[PBE] MgScAlO4(11-20) in No. 160, 8.1 Å thick: ionization potential = 5.6 eV
[HSE06@PBE] Bi2Sb2SeTe5 in No. 6, isolated sheet, thickness of 2 layers (remark: doubtful): electron affinity = 4.4 eV
[PBEsol] RuIrCo3(110) in No. 107, 5.5 Å thick: surface energy = 3.1 J/m²
[PBEsol] zinc-blende gallium(III) phosphide(110) in No. 216, 7.7 Å thick: ionization potential = 5.4 eV [experiment: ionisation energy = 6.01 eV ((110) face)]
[PBEsol] Y2HfSiO7 in Cm, (010) surface, 9.2 Å film: ionization potential = 5.7 eV
[r2SCAN] copper monoselenide in No. 216: formation energy = -0.2 eV per atom [experiment: CuSe (P63/mmc): formation enthalpy = -39.6 kJ/mol (at 298 K, by calorimetry)]
[PBEsol] karrooite (magnesium dititanate), (001) slab, 5.0 Å thick: ionization potential = 6.0 eV
[r2SCAN] Ti2Cu in No. 139: volume = 15 Å³ per atom
[AM05] Pb6ZnSnSe3Te5 in No. 38: formation energy = -0.4 eV per atom
[r2SCAN+D3(BJ)] chalcopyrite cadmium germanium diphosphide in No. 122: calculated widest gap near the Fermi level = 1.233 eV, calculated gap between filled and empty levels = 1.233 eV [experiment: band gap = 1.8 eV (chalcopyrite, 77 K, direct, band-band peak, E parallel to c, undoped, photoluminescence)]
[PBE+D3(BJ)] Sn2SeS3 in No. 164, isolated sheet, thickness of 3 layers (remark: doubtful): hole mass (harmonic mean over directions) = 0.501 m_e
[r2SCAN] copper(II) telluride(110) in No. 225, 9.5 Å thick: density of states within about 0.2 eV of the Fermi level = 0.446 states/eV per atom